Calculated properties

Compound	Space group	System	Theory	Remark	Result	experiment
TaNbN₂	P31m	-	PBE	-	ΔHf -1.18 eV atom⁻¹	-
γ′-Cu₃Al	-	-	r2SCAN	-	near-Fermi-level density of states (DOS, window half-width ≈ 0.4 eV) 0.297 states/eV per atom	-
RuCuAl₄(1 0 0) surface	I422	12.0 Å thin film	PBE	-	work function φ 4.13 eV	-
HfTiC(112̄0) surface	R3m	7.9 Å thin film	vdW-DF-C09	-	near-Fermi-level density of states (DOS, window half-width ≈ 0.2 eV) 0.839 states/eV per atom	-
Ga2Al2SbAs3	R3m	-	PBEsol	-	volume 24.3 Å3/atom	-
In₄AsP₂Sb	I4̄2m	-	PBE	doubtful: it includes the strain energy of another functional's geometry	energy of mixing ΔE_mix (reference states: In₄P₃Sb and In₄As₃Sb, both in space group I4̄2m) 7.391 meV per atom	-
AuInTe₂	P3m1	-	MACE-MPA-0 (machine-learned potential)	-	volume 36.0 Å3/atom	-
Ni₂TlSe₂	I4/mmm	Br_{Se}, substitution level 1/10	PBE	-	near-Fermi-level density of states (DOS, window half-width ≈ 0.4 eV) 0.720 states/eV per atom	-
vacancy-ordered double perovskite rubidium hexachlorostannate	Fm3̄m	-	r2SCAN	-	volume 29.3 Å3/atom	volume = 28.94 Å³/atom (diffraction)
Na₂TaNbO₆(112̄0) surface	R3̄	11.1 Å thin film	HSE06@PBE	-	computed Eg (direct) 4.691 eV	-
Li₄SiO₄ (lithium orthosilicate)	Cmcm	-	PBE	-	B0 91 GPa	-
Al₃InP₂Sb₂(0 1 0) surface	Cm	10.6 Å thin film	r2SCAN	-	valence band maximum below the vacuum level 5.38 eV	-
PtPdTe₂S₂	Pm	Br_{Te} (3-fold site), substitution level 1/8	vdW-DF-cx	doubtful: it includes the strain energy of another functional's geometry	ΔE_sub -0.36 eV	-
Ni3Fe	I4/mmm	-	SevenNet-0 (machine-learned potential)	-	ΔHf -0.05 eV atom⁻¹	-
CrFeCoSi	F4̄3m	V_{Cr}⁰, 32-atom supercell, referenced to the pure elements	MACE-MPA-0 (machine-learned potential)	-	formation energy 0.43 eV	-
LiNbS₃(112̄0) surface	R3c	6.3 Å thin film	HSE06@PBE	-	computed Eg (direct) 2.268 eV	-
Rb₂MnS₂	Ibam	Bi_{Mn}, substitution level 1/6	r2SCAN	not the ground state	ΔE_sub 2.97 eV	-
NbMoW	P3̄m1	-	PBE	-	mass per unit volume 12.48 g/cm³; ⟨dNN⟩ 2.774 Å; lattice parameter a 4.536 Å; unit-cell edge length c 5.567 Å; mean separation ⟨d⟩ between molybdenum and its 8 closest neighbors 2.778 Å; mean separation ⟨d⟩ between tungsten and its 8 closest neighbors 2.778 Å	-
Au₂InGa₂	P6₃/mmc	Bᵢ⁰, 30 atoms per supercell	AM05	-	near-Fermi-level density of states (DOS, window half-width ≈ 0.4 eV) 0.319 states/eV per atom	-
Zn3Cd2S4Se	Cm	-	r2SCAN	-	harmonic average of the effective mass of holes over crystal directions 0.377 mₑ; energy of mixing ΔE_mix (reference states: Cd₅S₄Se and Zn₅S₄Se, both in space group Imm2) 11.16 meV per atom	-
Na2CoGaO4	C2/m	-	PBEsol	-	minimum distance between any two atoms 1.943 Å	-
Fe₂AlB₂ MAB phase(1 0 0) surface	-	8.7 Å thin film	PBEsol	-	⟨dNN⟩ 1.972 Å; height difference between the highest and lowest nuclei in the film 7.277 Å; minimum distance between any two atoms 1.747 Å	-
BAl3P2As2	P3m1	Zn substituting for B, 1 in 4	PBEsol	-	ΔE_sub -0.86 eV	-
CuPt-ordered InGaSb₂(112̄0) surface	R3m	9.1 Å thin film	SCAN	-	valence band maximum below the vacuum level 4.69 eV	-